chalcopyrite AgGaS2 (window: 150 450) was studied in HSE06, where its Raman shift of the strongest line from 150 to 450 cm⁻¹ calculated with HSE06 equals 288 cm-1, its absolute Raman efficiency of the dominant line in the 150 to 450 cm⁻¹ window at the HSE06 level equals 1168.3 10⁻⁹ per cm and steradian, its sum of HSE06 scattering efficiencies of all Raman peaks from 150 to 450 cm⁻¹ excluding longitudinal optical phonons equals 1736.3 10⁻⁹ per cm and steradian, its area of the most intense Raman band in the 150–450 cm⁻¹ range as a percentage of the full-spectrum area (HSE06) equals 59 % and its HSE06 maximum zone-center phonon frequency without the non-analytical term correction equals 361 cm-1. Experimentally, AgGaS2 (I-42d) has a highest zone-centre phonon of 368.3 cm⁻¹ (E(TO) mode).
Within HSE06, CuZn2GaTe4 [I-42m] (window: 150 450) is found to have a Raman shift of the strongest line from 150 to 450 cm⁻¹ calculated with HSE06 of 154 cm-1, an absolute Raman efficiency of the dominant line in the 150 to 450 cm⁻¹ window at the HSE06 level of 627.5 10⁻⁹ per cm and steradian, a sum of HSE06 scattering efficiencies of all Raman peaks from 150 to 450 cm⁻¹ excluding longitudinal optical phonons of 993.9 10⁻⁹ per cm and steradian, an area of the most intense Raman band in the 150–450 cm⁻¹ range as a percentage of the full-spectrum area (HSE06) of 12 % and a HSE06 maximum zone-center phonon frequency without the non-analytical term correction of 203 cm-1.
AgHg2GaS4 [Pmn2_1] (window: 150 450) was studied in HSE06, where its Raman shift of the strongest line from 150 to 450 cm⁻¹ calculated with HSE06 equals 241 cm-1, its absolute Raman efficiency of the dominant line in the 150 to 450 cm⁻¹ window at the HSE06 level equals 710.2 10⁻⁹ per cm and steradian, its sum of HSE06 scattering efficiencies of all Raman peaks from 150 to 450 cm⁻¹ excluding longitudinal optical phonons equals 1921.7 10⁻⁹ per cm and steradian, its area of the most intense Raman band in the 150–450 cm⁻¹ range as a percentage of the full-spectrum area (HSE06) equals 22 % and its HSE06 maximum zone-center phonon frequency without the non-analytical term correction equals 344 cm-1.
Ag2MgSiS4 [Pc] (window: 150 450) was studied in HSE06, where its Raman shift of the strongest line from 150 to 450 cm⁻¹ calculated with HSE06 equals 403 cm-1, its absolute Raman efficiency of the dominant line in the 150 to 450 cm⁻¹ window at the HSE06 level equals 213.3 10⁻⁹ per cm and steradian, its sum of HSE06 scattering efficiencies of all Raman peaks from 150 to 450 cm⁻¹ excluding longitudinal optical phonons equals 707.7 10⁻⁹ per cm and steradian, its area of the most intense Raman band in the 150–450 cm⁻¹ range as a percentage of the full-spectrum area (HSE06) equals 24 % and its HSE06 maximum zone-center phonon frequency without the non-analytical term correction equals 527 cm-1.
Within HSE06, arsenopyrite-type RuSbS (remark: with a line 73% as strong at 318 cm⁻¹) is found to have a Raman shift of the strongest line from 150 to 450 cm⁻¹ calculated with HSE06 of 328 cm-1.